Simulation summary

1. Mo$_3$TaO$_8$ (No. 148), fixed TaRu$_3$O$_8$ cell: DFT-HSE06 magnetic moment 0.6 μB/atom
2. UGeSe (No. 139), +0.5% [001] uniaxial strain: HISS magnetic moment 0.8 μB/atom
3. YGdAs$_2$ (No. 166): DFT-r2SCAN magnetic moment 1.7 μB/atom
4. Co$_2$Cu$_2$Fe$_3$ (No. 12): DFT (LDA) magnetic moment 1.5 μB/atom
5. Co2Fe5Ni5 (C2/m): optPBE-vdW magnetic moment 1.6 μB/atom
6. PdNi$_2$ (No. 10): DFT-PBEsol magnetic moment 0.6 μB/atom
7. V$_2$WS$_4$Se$_2$ (No. 156): HSE06+D3(BJ) magnetic moment 0.2 μB/atom
8. DyCsO$_2$ (No. 166): DFT-r2SCAN magnetic moment 1.2 μB/atom
9. AlPtCoRu (No. 216): DFT-PBEsol magnetic moment 0.4 μB/atom
10. Pd3Ni4 (Immm): DFT-r2SCAN magnetic moment 0.6 μB/atom
11. SnAuCo$_2$ (No. 123), +2% biaxial strain parallel to (100): DFT-PBEsol magnetic moment 0.3 μB/atom
12. Fe$_5$ZrSc$_4$ (No. 123), under 6 GPa: WC magnetic moment 0.4 μB/atom
13. FeZn12 (Im-3): DFT-r2SCAN magnetic moment 0.2 μB/atom
14. CrO (No. 131), -1.6% biaxial strain parallel to (001): DFT-HSE06 magnetic moment 0.0 μB/atom
15. Sn$_4$Mn$_3$PdY$_2$ (No. 115): DFT-HSE06 magnetic moment 1.3 μB/atom
16. FeB (No. 63), +0.5% [010] uniaxial strain: DFT (LDA) magnetic moment 0.5 μB/atom [measured: unstrained FeB (FeB type, Pnma): saturation moment per atom = 0.56 μB (bulk magnetic measurements)]
17. CrPd5As (P4/mmm): DFT-r2SCAN (remark: not the ground state) magnetic moment 0.5 μB/atom
18. Zr4Fe7Ge6 (Im-3m), +3% biaxial strain in the (001) plane: DFT-PBEsol (remark: doubtful) magnetic moment 0.3 μB/atom
19. Pt$_6$CrV (No. 123), -0.75% biaxial strain parallel to (001): DFT (LDA) magnetic moment 0.5 μB/atom
20. D03 AlFe$_3$, -1% biaxial strain parallel to (111): PBEsol+SOC magnetic moment 1.4 μB/atom [measured: unstrained AlFe3 (Fm-3m): saturation moment per atom = 1.3 μB]
21. CuPrO$_3$ (No. 167), shear strain of +1.12% between the [11$\bar{2}$0] and [0001] directions: DFT-HSE06 (remark: doubtful) magnetic moment 0.4 μB/atom
22. GaIr$_2$Mn$_2$Ti$_2$Si (No. 21), uud spin arrangement: BLYP magnetic moment 0.0 μB/atom
23. ZnAu$_2$Ti (No. 123), fixed TiAu$_2$Al cell: WC magnetic moment 0.2 μB/atom
24. L12 Pd$_3$Fe, -2.4% uniaxial deformation along [110], cell otherwise fixed: DFT-PBEsol magnetic moment 1.1 μB/atom [measured: unstrained Pd3Fe (Cu3Au type (L1_2), Pm-3m): saturation moment per atom = 0.975 μB]
25. Ta$_2$NiCl$_{12}$ (No. 2), -3.6% [100] uniaxial strain: LDA+U magnetic moment 0.1 μB/atom
26. AgFeO$_4$ (No. 82): DFT (LDA) magnetic moment 0.1 μB/atom
27. USeAs (No. 129): DFT-r2SCAN magnetic moment 0.9 μB/atom [measured: saturation moment per atom = 0.43 μB (4.2 K, spontaneous moment from easy-axis magnetisation)]
28. NiZnO$_2$ (No. 160), ++−− spin pattern: DFT-HSE06 magnetic moment 0.0 μB/atom
29. SnIrMn$_2$Sc$_3$Ge$_2$ (No. 38), +4.5% uniaxial deformation along [010], cell otherwise fixed: DFT-r2SCAN magnetic moment 0.8 μB/atom
30. Co$_4$FeCr$_3$ (No. 139), -1.5% biaxial strain parallel to (001): DFT-PBEsol (remark: doubtful) magnetic moment 0.0 μB/atom
31. Ni$_2$PtCo (No. 123): v2-sregTM magnetic moment 0.9 μB/atom
32. In$_2$Co$_2$Pd$_3$ (No. 12), -3% biaxial strain parallel to (100): PBEsol+SOC magnetic moment 0.4 μB/atom